- α-tin [Fd-3m]: GFN1-xTB (tight binding) HV (empirical estimate) 2.668 GPa, aggregate compressional wave velocity VP 3.791 km s⁻¹, speed of sound (shear waves, polycrystal) 1.757 km s⁻¹, ΘD (elastic) 181.1 K [experiment: Debye temperature 210 K (gray); Sn (I41/amd): longitudinal speed of sound 3320 m/s (298 K, rolled), transverse speed of sound 1.67 km/s (298 K); Sn (phase not stated): microindentation hardness 7.1 kgf/mm² (projected-area hardness from both Knoop diagonals, 0.98 N load, high-purity metal, Knoop indenter)]
- tetragonal NaBa4Bi3O [I4/mcm], +3% uniaxial strain along [001], other dimensions held: DFT-PBEsol theoretical bandgap energy 0.26 eV
- rutile titanium dioxide: PBE0 theoretical bandgap energy 4.05 eV [experiment: band gap 3.0 eV (rutile)]
- Ru3Rh [Pm-3m]: PBEsol+SOC theoretical bandgap energy 0.00 eV
- elpasolite cesium silver bismuth chloride, -3.6% biaxial strain in the (111) plane, other dimensions held: DFT (r2SCAN) electron effective mass 0.38 m_0
- CuAu-ordered InGaSb2 [P-4m2]: DFT-PBEsol K0 46 GPa
- hexagonal manganese telluride [P6_3/mmc]: MACE-MPA-0 (machine-learned potential) volume 23.9 Å3/atom [experiment: MnTe (Fm-3m): volume 26.73 Å³/atom (diffraction)]
- hexagonal SrScCu10 [P6/mmm], at 8 GPa: DFT-PBE DOS within ~0.4 eV of EF 0.486 states/eV per atom
- monoclinic Ni3Cu3Sn2 [Pm], -3% uniaxial strain along [001], other dimensions held: DFT-PBE DOS within ~0.2 eV of EF 0.496 states/eV per atom, ΔE vs. the undeformed cell 8.705 meV atom⁻¹, uniaxial stress (tension positive) -7.050 GPa
- Si3C [P21/m], on the lattice of Ge3C: DFT-PBE DOS within ~0.2 eV of EF 0.181 states/eV per atom
- tetragonal Pb2ZrRuO6 [P4/mmm]: AM05 (remark: doubtful) largest local spin magnetic moment μ_spin 0.561 Bohr magnetons
- M'-lutetium tantalate [P2/c]: DFT (r2SCAN) directionally averaged hole effective mass (harmonic mean) 1.973 m_0